Computed values

* half-Heusler CoSbTi: BLYP longitudinal wave velocity v$_{l}$ 5.44 km/s, speed of sound (shear) 3.02 km/s, Θ$_{D}$ 383 K [experiment: longitudinal speed of sound 5.699 km/s, transverse speed of sound 3.237 km/s, Debye temperature 416 K (polycrystal, from elastic constants, from speeds of sound)]
* L12 Rh$_{3}$Zr (Pm$\bar{3}$m): vdW-DF-cx longitudinal wave velocity v$_{l}$ 6.02 km/s, speed of sound (shear) 3.35 km/s, Θ$_{D}$ 448 K [experiment: Debye temperature 436 K (calorimetric)]
* cerium cobalt boride CeCo3B2 (P6/mmm): RPBE longitudinal wave velocity v$_{l}$ 6.44 km/s, speed of sound (shear) 3.63 km/s, Θ$_{D}$ 535 K [experiment: Debye temperature 278 K (calorimetric, specific heat)]
* c-Si: r²SCAN+D4 longitudinal wave velocity v$_{l}$ 9.03 km/s, speed of sound (shear) 5.44 km/s, Θ$_{D}$ 657 K [experiment: longitudinal speed of sound 8.95 km/s (298 K, isotropic average from elastic moduli), transverse speed of sound 5.344 km/s (cubic, 0 K), Debye temperature 645 K (diamond, 300 K)]
* rhombohedral Sb (R-3m): optB88-vdW longitudinal wave velocity v$_{l}$ 3.27 km/s, speed of sound (shear) 1.95 km/s, Θ$_{D}$ 192 K [experiment: longitudinal speed of sound 3140 m/s (α-As type), transverse speed of sound 1800 m/s (295 K), Debye temperature 211 K (low-temperature value)]
* rutile MnF2 (P42/mnm): revTPSS longitudinal wave velocity v$_{l}$ 5.65 km/s, speed of sound (shear) 2.59 km/s, Θ$_{D}$ 356 K [experiment: longitudinal speed of sound 5.779 km/s (rutile, 300 K, Hill average of single-crystal constants, pulse ultrasonic), transverse speed of sound 2.802 km/s (rutile, 298 K, isotropic Hill average from single-crystal elastic constants, ultrasonic pulse), Debye temperature 367 K (rutile type, derived from elastic constants)]
* hcp Cd: r2SCAN longitudinal wave velocity v$_{l}$ 3.05 km/s, speed of sound (shear) 1.66 km/s, Θ$_{D}$ 186 K [experiment: longitudinal speed of sound 2780 m/s, or 2.78 km/s (293 K), transverse speed of sound 1500 m/s, or 1.5 km/s (from measured elastic properties), Debye temperature 172 K (298 K, calorimetric, room temperature fit)]
* Ni$_{3}$S$_{2}$ (R32): rev-vdW-DF2 longitudinal wave velocity v$_{l}$ 5.91 km/s, speed of sound (shear) 3.08 km/s, Θ$_{D}$ 432 K
* BiCuOSe (P4/nmm): r²SCAN+D4 longitudinal wave velocity v$_{l}$ 3.93 km/s, speed of sound (shear) 2.01 km/s, Θ$_{D}$ 258 K [experiment: longitudinal speed of sound 3.29 km/s (polycrystal, 295 K, ultrasonic pulse-echo), transverse speed of sound 1900 m/s (298 K), Debye temperature 243 K (298 K, from elastic constants)]
* Ag (Fm-3m): r²SCAN+D3 longitudinal wave velocity v$_{l}$ 3.85 km/s, speed of sound (shear) 1.76 km/s, Θ$_{D}$ 227 K [experiment: longitudinal speed of sound 3700 m/s (298 K, approximate typical value), transverse speed of sound 1.66 km/s (polycrystal), Debye temperature 225 K (fcc)]
* monoclinic GaTe (C2/m): vdW-DF-cx longitudinal wave velocity v$_{l}$ 2.85 km/s, speed of sound (shear) 1.67 km/s, Θ$_{D}$ 169 K [experiment: Debye temperature 158 K (monoclinic)]
* Au (Fm$\bar{3}$m): vdW-DF2 longitudinal wave velocity v$_{l}$ 2.43 km/s, speed of sound (shear) 0.573 km/s, Θ$_{D}$ 71.0 K [experiment: longitudinal speed of sound 3240 m/s (293 K, hard drawn), transverse speed of sound 1.2 km/s (approximate), Debye temperature 165 K (fcc)]
* zinc-blende AlP (F-43m): PBE longitudinal wave velocity v$_{l}$ 7.94 km/s, speed of sound (shear) 4.51 km/s, Θ$_{D}$ 538 K [experiment: Debye temperature 687 K (300 K)]
* c-BP: LAK longitudinal wave velocity v$_{l}$ 11.8 km/s, speed of sound (shear) 7.86 km/s, Θ$_{D}$ 1121 K [experiment: Debye temperature 985 K]
* SSiZr (P4/nmm): LAK longitudinal wave velocity v$_{l}$ 7.11 km/s, speed of sound (shear) 4.30 km/s, Θ$_{D}$ 539 K
* C$_{2}$CoLu (Amm2): optB86b-vdW longitudinal wave velocity v$_{l}$ 5.84 km/s, speed of sound (shear) 3.32 km/s, Θ$_{D}$ 485 K [experiment: Debye temperature 444 K (orthorhombic CeNiC2-type, calorimetric, low temperature specific heat)]
* L21 Ni$_{2}$SnZr: vdW-DF3-opt2 longitudinal wave velocity v$_{l}$ 5.01 km/s, speed of sound (shear) 2.35 km/s, Θ$_{D}$ 312 K [experiment: Debye temperature 318 K (Heusler)]
* filled skutterudite Fe$_{4}$LaSb$_{12}$: r2SCAN longitudinal wave velocity v$_{l}$ 4.46 km/s, speed of sound (shear) 2.83 km/s, Θ$_{D}$ 325 K [experiment: longitudinal speed of sound 4.6 km/s (skutterudite, 298 K, 99% dense), transverse speed of sound 2.71 km/s (skutterudite, 298 K, 99% dense), Debye temperature 315 K (skutterudite, 298 K, from elastic constants, 99% dense)]
* grossular (Al$_{2}$Ca$_{3}$O$_{12}$Si$_{3}$): MS2 longitudinal wave velocity v$_{l}$ 9.28 km/s, speed of sound (shear) 5.43 km/s, Θ$_{D}$ 822 K [experiment: longitudinal speed of sound 9.31 km/s (grossular (garnet)), transverse speed of sound 5.43 km/s (grossular (garnet)), Debye temperature 819 K (298 K, from elastic constants)]
* hexagonal InN: vdW-DF-cx longitudinal wave velocity v$_{l}$ 5.42 km/s, speed of sound (shear) 2.75 km/s, Θ$_{D}$ 366 K [experiment: Debye temperature 660 K (calorimetric, fit over narrow temperature range, heat capacity Debye fit)]
* fluorite-type AuIn$_{2}$: PBEsol longitudinal wave velocity v$_{l}$ 3.09 km/s, speed of sound (shear) 1.46 km/s, Θ$_{D}$ 171 K [experiment: Debye temperature 187 K (CaF2 type, calorimetric, from 1.4-4.2 K heat capacity, low-temperature calorimetry)]
* β-pyrochlore KO$_{6}$Os$_{2}$: LDA longitudinal wave velocity v$_{l}$ 6.10 km/s, speed of sound (shear) 3.51 km/s, Θ$_{D}$ 482 K [experiment: Debye temperature 280 K (β-pyrochlore)]
* L12 Rh$_{3}$Ti: r2SCAN longitudinal wave velocity v$_{l}$ 6.41 km/s, speed of sound (shear) 3.61 km/s, Θ$_{D}$ 493 K [experiment: Debye temperature 526 K (calorimetric)]
* tetragonal SeTl: revPBE+D3 longitudinal wave velocity v$_{l}$ 2.37 km/s, speed of sound (shear) 1.35 km/s, Θ$_{D}$ 146 K [experiment: Debye temperature 180 K (tetragonal)]
* Ta (Im$\bar{3}$m): r2SCAN longitudinal wave velocity v$_{l}$ 4.16 km/s, speed of sound (shear) 1.95 km/s, Θ$_{D}$ 249 K [experiment: longitudinal speed of sound 4159 m/s (293 K), transverse speed of sound 2.03 km/s, Debye temperature 247 K (extrapolated to infinite temperature)]
* chalcopyrite CdGeAs2 (I-42d): vdW-DF2 longitudinal wave velocity v$_{l}$ 3.81 km/s, speed of sound (shear) 2.13 km/s, Θ$_{D}$ 228 K [experiment: longitudinal speed of sound 3.78 km/s, Debye temperature 241 K (calorimetric, specific heat)]
* Ni$_{12}$P$_{7}$Yb$_{2}$ (P$\bar{6}$): r2SCAN longitudinal wave velocity v$_{l}$ 5.71 km/s, speed of sound (shear) 2.89 km/s, Θ$_{D}$ 419 K
* CaO$_{4}$W (I4$_{1}$/a): BEEF-vdW longitudinal wave velocity v$_{l}$ 4.39 km/s, speed of sound (shear) 2.39 km/s, Θ$_{D}$ 329 K [experiment: longitudinal speed of sound 4.616 km/s (tetragonal, 293 K, Hill average of measured adiabatic single-crystal elastic constants), transverse speed of sound 2.466 km/s (tetragonal, 293 K, Hill average of single-crystal elastic constants), Debye temperature 349.5 K (tetragonal, 293 K, from elastic constants, Hill average of measured adiabatic single-crystal elastic constants)]
* rutile O$_{2}$Sn (P4$_{2}$/mnm): PBE+D3 longitudinal wave velocity v$_{l}$ 6.63 km/s, speed of sound (shear) 3.57 km/s, Θ$_{D}$ 498 K [experiment: longitudinal speed of sound 7.05 km/s, transverse speed of sound 3.818 km/s (rutile, 298 K, Hill average from single-crystal constants, ultrasonic pulse), Debye temperature 570 K]
* orthorhombic I: optB86b-vdW longitudinal wave velocity v$_{l}$ 2.32 km/s, speed of sound (shear) 1.38 km/s, Θ$_{D}$ 119 K [experiment: Debye temperature 106 K (calorimetric, fitted to heat capacity curve)]
* roquesite (CuInS$_{2}$): revTPSS longitudinal wave velocity v$_{l}$ 4.59 km/s, speed of sound (shear) 2.20 km/s, Θ$_{D}$ 262 K [experiment: Debye temperature 273 K (roquesite, extrapolated to 0 K)]
* Mn$_{3}$Sn (P6$_{3}$/mmc): optB86b-vdW longitudinal wave velocity v$_{l}$ 4.83 km/s, speed of sound (shear) 2.56 km/s, Θ$_{D}$ 349 K